Calculated properties

| Crystal | Space group | System | Functional | Result | lab value |
|---|---|---|---|---|---|
| rhombohedral BaSrPdAl | R3m | - | r²SCAN | a 4.438 Å; lattice parameter c 26.00 Å | - |
| monoclinic silicon disulfide | P2$_1$/c | substitutional platinum impurity at the silicon site, sublattice concentration 1/12 | r2SCAN+D3(BJ) | a 6.224 Å; b lattice parameter 7.957 Å; lattice parameter c 5.784 Å; mean dopant–neighbour distance over the 4 closest atoms 2.272 Å; relative variation of the volume per atom 1.652 % | - |
| orthorhombic BaZnInGa$_2$ | Imm2 | - | r²SCAN | a 4.569 Å; b lattice parameter 4.589 Å; lattice parameter c 11.35 Å; ρ 6.377 g/cm³; average distance from each atom to its closest neighbor 2.824 Å; min. internuclear distance 2.578 Å | - |
| hexagonal SrPt$_5$ | P6/mmm | - | r²SCAN | a 5.439 Å; lattice parameter c 4.372 Å | a = 5.397, c = 4.364 Å (diffraction) |
| Sc3Co2In4 | P-6 | Mn substituting for Co (6-fold site), 1 in 6 | r²SCAN | a 7.771 Å; lattice parameter c 3.346 Å; mean dopant–neighbour distance over the 6 closest atoms 2.749 Å; relative variation of the volume per atom 1.661 % | - |
| monoclinic Ba$_2$GeBi$_2$ | C2/m | - | r²SCAN | a 13.07 Å; b lattice parameter 4.640 Å; lattice parameter c 13.31 Å; ρ 6.774 g/cm³; average distance from each atom to its closest neighbor 3.052 Å; β (conventional cell) 111.6 deg | - |
| tetragonal strontium titanate | - | substitutional lutetium impurity at the strontium site, sublattice concentration 1/8 | PBEsol | a 5.450 Å; lattice parameter c 7.828 Å; mean dopant–neighbour distance over the 12 closest atoms 2.653 Å; relative variation of the volume per atom -1.125 % | - |
| monoclinic zirconium germanate | C2/c | substitutional indium impurity at the germanium site, sublattice concentration 1/4 | r²SCAN | a 7.034 Å; b lattice parameter 10.59 Å; lattice parameter c 4.978 Å; mean dopant–neighbour distance over the 4 closest atoms 2.035 Å; relative variation of the volume per atom 3.950 % | - |